Simulation summary

When MoMgO4 (C2/m) is measured, the optical gap is 4.97 eV (the energy at which the edge's Urbach tails converge, from 100 to 500 K, by optical absorption, on a single crystal). Calculations on phosphorus replacing magnesium (P$_{Mg}$) (site 1 of 2) in β-MoMgO$_4$ in C2/m, no. 12 (P doping level: 12.5%) with hybrid DFT (HSE06) yield a computed largest E$_g$ near the Fermi energy of 1.951 eV, a computed occupied-unoccupied gap of 1.951 eV and a M$_{tot}$ per cell of 1 μB.
Calculations on Bi2OS2 in Cmc21 with DFT (r2SCAN) yield a strong optical absorption onset E$_{onset}$ at 10 μm⁻¹ of 2.411 eV, a reflectance R at λ = 589 nm of 36.02 %, a refractive index at 589 nm of 3.999, a refractive index at 193 nm of 1.234 and a 193 nm extinction coefficient of 2.016.
With BEEF-vdW, we obtain for trigonal In$_3$Au$_4$Sb$_3$ (11-20) in P3m1, no. 156 (thickness t = 4.6 Å) (remark: doubtful: it includes the strain energy of another functional's geometry) a surface energy per unit area of 0.38 J m⁻².
Calculations on tetragonal In$_2$FeS$_4$ in I-42m, no. 121 with LDA+SOC yield a net spin moment of 0.57 Bohr magnetons per atom.